{"compound": "CoTlCrO4", "space_group": "Imma", "method": "PBE+U", "largest local magnetic moment (spin contribution) [μ_B]": 2.940}
{"compound": "Sn2GeSi", "space_group": "P3m1", "method": "PBE", "unit cell dimension a [Å]": 4.322, "lattice constant c [Å]": 7.120, "density ρ [g/cm3]": 4.876, "average nearest-neighbour interatomic distance [Å]": 2.645}
{"compound": "vacancy-ordered double perovskite Cs2PtCl6", "space_group": "Fm-3m", "method": "LDA", "hole effective mass mh* harmonically averaged over directions [mₑ]": 3.226}
{"compound": "SnZr2O6", "space_group": "C2", "method": "PBEsol", "computed VBM–CBM gap [eV]": 3.81}
{"compound": "Al2AsSb", "space_group": "R3m", "method": "PET-OMat-S (machine-learned potential)", "wavenumber of the lowest-lying optical phonon at the Brillouin zone centre (negative if imaginary) [cm-1]": 58.78}
{"compound": "Li7Cu2N3", "space_group": "R-3m", "method": "MACE-MPA-0+D3(BJ) (machine-learned potential)", "elastic modulus C44 [GPa]": 20.22}
{"compound": "Mn5C2", "space_group": "C2/c", "system": "+3% biaxial strain in the (001) plane", "method": "PBEsol", "density of states within about 0.4 eV of the Fermi energy [states/eV per atom]": 1.109, "energy relative to the unstrained structure [meV atom⁻¹]": 27.31, "mean in-plane stress (negative in compression) [GPa]": 16.45}
{"compound": "GaN", "space_group": "P-6m2", "system": "at 10 GPa", "method": "PBE", "density of states within about 0.2 eV of the Fermi energy [states/eV per atom]": 0.234, "mean magnitude of the group velocity on the Fermi surface [10⁵ m/s]": 4.876}
{"compound": "V6As3P", "space_group": "Cmc21", "method": "PBE", "largest local magnetic moment (spin contribution) [μ_B]": 0.000}
{"compound": "Sn4Se4TeS3", "system": "sheet", "method": "HSE06", "CBM depth below vacuum [eV]": 5.07}
{"compound": "MgZnO2", "space_group": "P4mm", "method": "HSE06@PBE", "computed direct gap Eg,dir [eV]": 4.607, "measured": "MgZnO2 (alloy, P63mc): band gap 4.5 eV (film)"}
{"compound": "Co2AuCu3Sn6", "space_group": "P312", "system": "+1.2% uniaxial strain along [11-20]", "method": "PBEsol", "lattice constant c [Å]": 5.117, "density ρ [g/cm3]": 9.186, "average nearest-neighbour interatomic distance [Å]": 2.561, "shortest Co–neighbor distance in the first coordination shell [Å]": 2.558, "longest Co–neighbour distance in the first coordination sphere [Å]": 2.640, "mean lateral strain ε_lat [%]": -0.393}